Simulation summary

## IrCaSi2 in No. 63
anisotropic Eliashberg theory in r²SCAN results
anisotropic Eliashberg Tc (r2SCAN): 3.8 K

## Ir3Rh2Sr2B4 in No. 69
anisotropic Eliashberg theory in r²SCAN results
anisotropic Eliashberg Tc (r2SCAN): 0.1 K

## RhRuTc6 in No. 187
anisotropic Eliashberg theory in r²SCAN results
anisotropic Eliashberg Tc (r2SCAN): 8.1 K

## AlMoNb2Zr2 in No. 63
anisotropic Eliashberg theory in r²SCAN results
anisotropic Eliashberg Tc (r2SCAN): 9.8 K

## Th2Pb in I4/mcm
anisotropic Eliashberg theory in r²SCAN results
anisotropic Eliashberg Tc (r2SCAN): 0.0 K

## InTl2 in No. 139
anisotropic Eliashberg theory in r²SCAN results
anisotropic Eliashberg Tc (r2SCAN): 3.9 K

## MgLi5Si2 in No. 115
anisotropic Eliashberg theory in r²SCAN results
anisotropic Eliashberg Tc (r2SCAN): 0.0 K

## AlLa3 in No. 221
anisotropic Eliashberg theory in r²SCAN results
anisotropic Eliashberg Tc (r2SCAN): 15.6 K
observed: superconducting temperature 6.06 K (roughly, by heat capacity, on a single crystal)

## Nb2Ti in No. 164
anisotropic Eliashberg theory in r²SCAN results
anisotropic Eliashberg Tc (r2SCAN): 17.5 K
observed: Nb2Ti (Im-3m): superconducting temperature 9.3 K

## PbTlSc6C2 in No. 225
anisotropic Eliashberg theory in r²SCAN results
anisotropic Eliashberg Tc (r2SCAN): 0.0 K

## rock-salt HfN
anisotropic Eliashberg theory in r²SCAN results
anisotropic Eliashberg Tc (r2SCAN): 13.8 K
observed: superconducting temperature 9.18 K

## Ti5Ge3 in P63/mcm
anisotropic Eliashberg theory in r²SCAN results
anisotropic Eliashberg Tc (r2SCAN): 0.0 K

## Y2ZrH8 in R-3m
anisotropic Eliashberg theory in r²SCAN results
anisotropic Eliashberg Tc (r2SCAN): 0.6 K

## Sc4TbS5 in No. 166
anisotropic Eliashberg theory in r²SCAN results
anisotropic Eliashberg Tc (r2SCAN): 0.9 K

## Zr7NbGa4 in P-3m1
anisotropic Eliashberg theory in r²SCAN results
anisotropic Eliashberg Tc (r2SCAN): 1.1 K

## CaTi2N3 in Immm
anisotropic Eliashberg theory in r²SCAN results
anisotropic Eliashberg Tc (r2SCAN): 2.0 K